DFT results

ordered Ga0.125Al0.875Sb (space group #8), neutral O interstitial, 32-atom cell / HSE / calculated widest gap near the Fermi level 1.109 eV / calculated gap between filled and empty levels 0.000 eV
half-Heusler LiZnAs (space group #216) / HSE / calculated widest gap near the Fermi level 1.599 eV / calculated gap between filled and empty levels 1.599 eV; vs lab value: band gap = 1.5 eV (direct)
KBa2TlI6 (space group #146), neutral Ba vacancy (site 2 of 2), 30-atom cell / DSH / calculated widest gap near the Fermi level 3.283 eV / calculated gap between filled and empty levels 2.651 eV
ilmenite-type NiTiO3, Mn incorporated on the Ti sublattice, 12.5% Mn / HISS (remark: not the ground state) / calculated widest gap near the Fermi level 4.167 eV / calculated gap between filled and empty levels 4.167 eV / net spin moment of the cell 19 μB / largest spin moment on one atom 2.834 μB
zinc-blende ZnSe (space group F-43m), Mn substituting for Zn, 1 in 16 / evGW@r2SCAN / calculated widest gap near the Fermi level 2.500 eV / calculated gap between filled and empty levels 2.500 eV; vs lab value: undoped ZnSe (zincblende, F-43m): band gap = 2.7 eV (298 K)
In3Al3PAs5 (space group #1), neutral In vacancy (site 3 of 3), 36-atom cell / HSE / calculated widest gap near the Fermi level 1.237 eV / calculated gap between filled and empty levels 0.000 eV
SrPbTi2O6 (space group #2), neutral Li interstitial, 40-atom cell / GGA-PBEsol / calculated widest gap near the Fermi level 2.554 eV / calculated gap between filled and empty levels 0.000 eV; vs lab value: Pb0.5Sr0.5TiO3 (alloy): optical gap = 3.55 eV (film)
alpha-PbO (space group P4/nmm), Ge substituting for Pb, 1 in 16 / HSE / calculated widest gap near the Fermi level 1.665 eV / calculated gap between filled and empty levels 1.665 eV; vs lab value: undoped PbO (tetragonal alpha-PbO, P4/nmm): band gap = 1.9 eV (optical measurement)
AlSb (space group #136) / r²SCAN / calculated widest gap near the Fermi level 1.096 eV / calculated gap between filled and empty levels 1.096 eV; vs lab value: AlSb (phase not stated): band gap = 1.6 eV (indirect, conduction minimum near X)
BeZn4S5 (space group #119), Cu incorporated on the Zn sublattice (site 2 of 2), 1 in 20 / HSE / calculated widest gap near the Fermi level 2.648 eV / calculated gap between filled and empty levels 0.982 eV / net spin moment of the cell 1 μB / largest spin moment on one atom 0.526 μB
RbKAlF5 (space group #47), neutral K vacancy, 32-atom cell / r2SCAN+rVV10 / calculated widest gap near the Fermi level 7.354 eV / calculated gap between filled and empty levels 0.000 eV
Te4O9 (space group R-3), Ag substituting for Te (6-fold site), 1 in 8 / HSE06+D3(BJ) (remark: doubtful: a hybrid seldom loses a moment, so this one has probably kept a false state from its start) / calculated widest gap near the Fermi level 1.944 eV / calculated gap between filled and empty levels 0.000 eV / net spin moment of the cell 0.000 μB / largest spin moment on one atom 0.000 μB